Calculated properties

Within GGA-PBEsol, BaCu2O2 (I41/amd) (+2% biaxial strain in the (001) plane) is found to have a theoretical band gap of 1.10 eV.

TiMoMgC (P6_3mc) was studied in HISS, where its theoretical band gap equals 0.00 eV.

C20H8S2 (P2_1/c) was studied in r²SCAN+D3(BJ), where its theoretical band gap equals 2.04 eV.

Within GGA-PBEsol, LaAlGeN2O2 (P3m1) is found to have a theoretical band gap of 0.84 eV.

CdZn3Se2Te2 (R3m) was studied in HSE, where its theoretical band gap equals 1.47 eV.

Within r²SCAN, LiBa2CuAs2 (P-6m2) is found to have a theoretical band gap of 0.62 eV.

Within HSE, SiO2 (silica) (P2_1/c) ((100) in-plane biaxial strain of -2.25%) is found to have a theoretical band gap of 7.44 eV. Experiment gives unstrained SiO2 (quartz, P3121) a band gap of 9.0 eV (approximate).

Ga (gallium) (R-3m) was studied in HSE, where its theoretical band gap equals 0.00 eV. Measurements on Ga (Cmce) find a band gap of 0 eV (a metal, no gap).